First-principles data

Compound, Symmetry, Case, expt., Method, Remark, Result
ZrS2, P21/c, -, -, GGA-PBEsol, -, calculated minimum direct energy gap 0.831 eV
orthorhombic europium rhenium boride Eu₂ReB₂, Pnma, -, -, PBE+U, -, magnetic moment per atom 2.89 Bohr magnetons per atom
hexagonal tantalum hafnium selenide TaHfSe₄, P6̄m2, using the TaMoSe₄ cell parameters, -, vdW-DF-cx, -, average DOS within approximately ±0.2 eV of the Fermi level 0.542 states/eV per atom
trigonal SSeZr, P3m1, -, "SSeZr (P-3m1): band gap = 1.46 eV (single crystal, n-type, approximate)", GW (G0W0 from PBE), -, calculated electronic band gap 1.07 eV
cubic Mg₂SiO₄ (magnesium orthosilicate), Fd3̄m, -, volume = 9.36 Å³/atom (diffraction), GGA-PBEsol, -, atomic volume 9.4 Å^3/atom
ZrSiC2, Cm, -, -, GGA-PBE, -, shortest Si nearest-neighbour distance 1.806 Å; first-shell Si bond distance (max.) 2.028 Å
hcp cadmium, -, -, -, RPBE, -, ρλ figure of merit for basal-plane transport 9.977 10⁻¹⁶ Ω m²; product of resistivity and electron mean free path along the c direction 10.77 10⁻¹⁶ Ω m²
orthorhombic AsGa₃Sb₂, Imm2, uniaxial strain ε = +1% along [010], -, GGA-PBEsol, -, energy difference ΔE with respect to the unstrained lattice 0.702 meV per atom; uniaxial stress σ (positive in tension) 0.866 GPa
tetragonal CN₂Nb₂V, I4mm, -, -, GGA-PBEsol, -, atomic volume 10.1 Å^3/atom
Pd2Ni2SiGe3, Pm, +3.6% biaxial strain in the (001) plane, -, TPSS, -, calculated electronic band gap 0.00 eV
tetragonal Hf₂O₈PbSi, I4̄m2, -, -, HSE06@PBE, -, calculated electronic band gap 3.79 eV
rhombohedral ordered Ga₀.₇₅Al₀.₂₅P₀.₇₅As₀.₂₅, R3m, "(112̄0)-plane biaxial strain: -4.5%, cell clamped out of plane", -, PW91, -, harmonic mean of the directional hole effective masses 0.276 m₀
orthorhombic GePbSSe, Pmc2₁, "biaxial ε∥ = -1.5%, (010) plane", -, LAK, doubtful: it relaxed to a cell whose proportions differ from the given one's by over 8%, calculated minimum direct energy gap 1.646 eV
SnSiC2, P3m1, -, -, PET-OMat-S (machine-learned potential), -, atomic volume 13.4 Å^3/atom
tetragonal intermetallic Co₂ZnSn, P4/mmm, alternating spin-up and spin-down (110) planes, -, GGA-PBEsol, -, calculated electronic band gap 0.00 eV
tetragonal BrClInTl, P4mm, -, -, GGA-PBE, -, harmonic mean of the directional hole effective masses 0.442 m₀
tetragonal strontium tin titanium oxide Sr₂SnTiO₆, P4/mmm, -, -, r²SCAN, -, ΔEf -2.98 eV/atom
monoclinic ordered Sn₀.₅Ge₀.₅O₂, P2/c, "biaxial ε∥ = +1%, (001) plane", -, WC, -, calculated minimum direct energy gap 0.882 eV
NaZnHCl2, Pmmm, -, -, DFT-LDA, -, calculated electronic band gap 2.16 eV
monoclinic PdSb₂ (palladium diantimonide), C2/c, "biaxial ε∥ = -2.4%, (001) plane", unstrained PdSb2 (Pa-3): volume = 22.45 Å³/atom (diffraction), GGA-PBE, -, atomic volume 26.2 Å^3/atom
monoclinic ruthenium platinum indium antimonide RuPtInSb, Cm, -, -, GGA-PBE, -, atomic volume 19.7 Å^3/atom
tetragonal cadmium tin oxide CdSnO₂, P4/nmm, at 1.5 GPa, -, DFT-LDA, -, harmonic mean of the directional hole effective masses 0.623 m₀
tetragonal intermetallic PtCu, P4/mmm, -, -, WC, -, average DOS within approximately ±0.2 eV of the Fermi level 0.907 states/eV per atom; Fermi-surface average of vF 3.954 10⁵ m/s
tetragonal intermetallic Zr₂Ag, I4/mmm, -, -, GGA-PBEsol, -, ΔEf -0.12 eV/atom